MnTiW2, thin film exposing the (110) face, roughly 9 Å in thickness, outermost Ti sites occupied by Nb by r2SCAN -> electronic DOS in a window of about ±0.2 eV centered on the Fermi energy 0.718 states/eV per atom, near-E_F spin polarization -8.11 %, maximum local spin moment 2.920 μB
Al3CoNi3 in Imm2 by PBEsol -> isotropic aggregate V_P 6.286 km s⁻¹, aggregate shear-wave velocity V_S 3.152 km s⁻¹, Debye temperature (elastic) 462.6 K
CaFe2Si2 in I4/mmm, (101) surface, 3.6 Å film by LDA -> theoretical electronic band gap 0.00 eV
B-Nb2O5 in C2/c by HSE06 -> theoretical largest energy gap near the Fermi level 4.062 eV, theoretical E_LUMO − E_HOMO 4.062 eV; vs experiment: Nb2O5 (phase not stated): band gap = 3.48 eV
CGe4Si4Sn in P1 by PBEsol (remark: doubtful: the k-mesh, or the interpolation on it, may be too coarse) -> unit cell dimension a 3.786 Å, unit cell dimension b 5.411 Å
Si7C in I-42m, (100) surface, 5.2 Å film by r2SCAN -> theoretical lowest direct band-gap energy E_dir 0.380 eV
(1 1 0) Hf3N4Zr2 surface in C2/m, 9.0 Å thick by r2SCAN -> surface energy 2.64 J m-2
(0 1 0) Ga2LaSr surface in P21/m, 10.8 Å thick by PBEsol -> surface energy 0.92 J m-2
MoReS8Sn2 in P-6m2 by optB88-vdW -> electronic DOS in a window of about ±0.4 eV centered on the Fermi energy 0.249 states/eV per atom
La2NiO4 in Cmce, Pb substituting for La, 25% Pb by PBEsol -> electronic DOS in a window of about ±0.4 eV centered on the Fermi energy 0.233 states/eV per atom, near-E_F spin polarization -8.12 %, net spin magnetization integrated over the cell 1.849 μB, maximum local spin moment 0.758 μB
Al4SrY in F-43m, neutral Sr vacancy defect, supercell of 24 atoms by HSE06 -> electronic DOS in a window of about ±0.4 eV centered on the Fermi energy 0.428 states/eV per atom
TlSbF6 in C2/m, (100) surface, 3.8 Å film by HSE12s -> theoretical lowest direct band-gap energy E_dir 6.351 eV
(1 0 0) CHf2N2Nb2 surface in Imm2, 4.4 Å thick by r2SCAN -> surface energy 1.77 J m-2
(3 1 1) alpha-Sn surface in Fd-3m, 7.9 Å film with H-terminated surfaces by PBEsol+D3(BJ) -> VBM depth below vacuum 4.87 eV
Fe2O7P2 in C2/m by MACE-MPA-0 (machine-learned potential) (remark: doubtful: it relaxed to a cell whose proportions differ from the given one's by over 8%) -> volume 11.5 Å³ per atom; vs experiment: Fe2O7P2 (P21/c): volume = 11.11 Å³/atom (298 K, diffraction)
chalcopyrite As2MgSi in I-42d, Mg-site Fe, substituted fraction x = 1/10 by r2SCAN -> net spin magnetization integrated over the cell 4 μB, maximum local spin moment 3.353 μB